First-principles data

| Crystal | Space group | System | experiment | Method | Mean atomic volume [Å³ per atom] |
|---|---|---|---|---|---|
| CoGe2 (cobalt digermanide) | P4_2/mnm | +3% biaxial strain in the (001) plane | - | HSEsol+SOC | 16.2 |
| In3GaAl2As5P | Cm | - | - | LAK | 26.1 |
| Nb2SSeTe2 | P3m1 | - | - | rev-vdW-DF2 | 23.7 |
| AgAuCl4 | C2/m | - | AgAuCl4 (C2/c): volume = 24.88 Å³/atom (diffraction) | r2SCAN+D3(BJ) | 25.5 |
| MnCoFe2Ni2 | P2/m | - | - | PBEsol | 10.5 |
| SnSSe | Ima2 | Ima2 order with 71% unlike pairs | - | PBEsol+D3(BJ) | 27.3 |
| wurtzite cadmium selenide | P6_3mc | - | volume = 28.05 Å³/atom (diffraction) | PBEsol+D3(BJ) | 27.1 |
| InSbSe2 | P4/mmm | - | - | optPBE-vdW | 27.2 |